Calculated properties

crystal & space group & case & functional & remark & result & measured \\
\hline
Mn$_3$GaN & No. 221 & - & DFT-r2SCAN & - & net spin moment 1.7 μB/atom & - \\
GeSe & - & 2D sheet, +0.8% in-plane biaxial strain & HSE06@PBE & - & CBM depth below vacuum 3.2 eV & - \\
BiLiOS & P4/nmm & - & PBE+D3(BJ) & - & formation energy -1.3 eV per atom & - \\
cubic perovskite CsMgF$_3$ & - & +1.5% axial strain in the [111] direction & PBE+D3(BJ) & - & directionally averaged hole effective mass (harmonic mean) 1.351 mₑ; strain energy E$_s$ 0.982 meV per atom; uniaxial stress (tension positive) 1.780 GPa & - \\
w-BN & No. 186 & P = 2 GPa & MS2 & - & volume per atom 6 Å³/atom & BN (F-43m) at ambient pressure: volume 5.91 Å³/atom (diffraction) \\
Sc$_2$SeTe$_2$ & - & 2D sheet & DFT-PBE & without LO-TO splitting & maximum zone-center phonon frequency (no LO-TO splitting) 253 1/cm & - \\
Li$_2$NiMn$_3$O$_8$ & No. 166 & - & PBE+U & not the ground state & largest local magnetic moment (spin contribution) 2.845 μ_B & LiNi0.5Mn1.5O4 (cation-ordered cubic spinel, P4332): ordered moment 2.8 μB (for Mn, 5 K, neutron powder diffraction) \\
ordered SnS$_{0.8}$Se$_{0.2}$ & No. 139 & - & DFT (LDA) & - & theoretical VBM–CBM gap 0.0 eV & SnS0.8Se0.2 (alloy, orthorhombic, Pnma): smallest direct gap 1.2 eV (film, UV-Vis transmission) \\
NbO & No. 221 & ε$_{biax}$ = +2% in the (001) plane & DFT-PBEsol & - & frequency of the lowest Γ-point optical mode (negative values denote imaginary frequencies) 138.2 1/cm & - \\
ordered PbS$_{0.5}$Se$_{0.5}$ & No. 166 & - & DFT-PBEsol & - & volume per atom 27 Å³/atom & - \\
In2PAs & Pmm2 & +4.5% biaxial strain in the (001) plane, other dimensions held & GFN1-xTB (tight binding) & - & strain energy E$_s$ 39.26 meV per atom; mean in-plane normal stress in the tension-positive convention 4.627 GPa & - \\
ordered GaTe$_{0.5}$S$_{0.5}$ & No. 166 & - & PET-OMat-S (machine-learned potential) & - & elastic tensor component C$_{11}$ 66.58 GPa; elastic tensor component C$_{12}$ 42.31 GPa; elastic tensor component C$_{13}$ 44.12 GPa; elastic tensor component C$_{33}$ 68.12 GPa; elastic tensor component C$_{44}$ 10.43 GPa & - \\
Sn3GeO8 & C2/m & +4.5% biaxial strain in the (010) plane & rigid-ion Morse (force field) & - & strain energy E$_s$ 55.10 meV per atom; mean in-plane normal stress in the tension-positive convention 15.80 GPa & - \\
GeHfO$_3$ & No. 87 & P = 0.5 GPa & DFT-PBE & - & unit-cell parameter a 12.98 Å; cell length c 3.885 Å; volumetric mass density 6.074 g/cc; mean NN distance 1.925 Å; average distance from the Hf site to its 5 nearest neighbors 2.062 Å & - \\
TiVO4 & Pnc2 & - & DFT (LDA) & - & theoretical VBM–CBM gap 0.0 eV & - \\
Tm$_2$Ni$_2$Sn & No. 127 & - & DFT-PBE & - & unit-cell parameter a 7.291 Å; cell length c 3.604 Å & a = 7.252 Å (X-ray diffraction) \\
Fe & Fm-3m & - & DFT-PBEsol & doubtful & mean density of states in a window of roughly ±0.2 eV centred on E$_F$ 1.599 states/eV per atom; average band velocity magnitude at E$_F$ 3.787 10⁵ m/s; Voigt–Reuss–Hill shear modulus 196.4 GPa; VRH Young's modulus 488.3 GPa; elastic tensor component C$_{11}$ 474.8 GPa; elastic tensor component C$_{12}$ 237.8 GPa & Fe (Im-3m): Young's modulus 207 GPa (annealed); Fe (bcc, Im-3m): shear modulus 81.6 GPa \\
VOBr & - & sheet, +1% uniaxial strain along a shortest lattice vector & DFT-PBE & - & unit-cell parameter a 3.476 Å; cell length b 3.781 Å; mean NN distance 2.150 Å; geometric thickness (center to center of the outermost atoms) 5.432 Å; minimum first-shell coordination distance d$_{min}$ of V 1.961 Å; maximum first-shell bond length around vanadium 2.137 Å & - \\
As$_2$STe$_2$ & - & 2D sheet & DFT-PBE & - & frequency of the lowest Γ-point optical mode (negative values denote imaginary frequencies) -74.52 1/cm & - \\
CdI2-type MgBr2 & P-3m1 & - & DFT (LDA) & - & volume per atom 25 Å³/atom & - \\
Nb$_2$WO$_6$ & No. 136 & - & PET-OMat-S (machine-learned potential) & - & elastic tensor component C$_{44}$ 21.30 GPa; polycrystalline Poisson's ratio ν (Hill average) 0.378 & - \\
Ga7AlP3As5 & Cm & -1.5% uniaxial strain along [001] & DFT-PBE & - & unit-cell parameter a 26.26 Å; cell length b 4.019 Å; cell length c 6.816 Å; volumetric mass density 4.551 g/cc; mean NN distance 2.414 Å; minimum first-shell coordination distance d$_{min}$ of As 2.442 Å & - \\
W$_3$MoS$_2$Se$_6$ & No. 156 & - & HSE06@PBE & - & theoretical VBM–CBM gap 1.1 eV & - \\
VN & No. 129 & P = 2 GPa & DFT-PBE & - & theoretical VBM–CBM gap 0.0 eV & VN (NaCl type, Fm-3m) at ambient pressure: band gap 0 eV (a metal, no gap) \\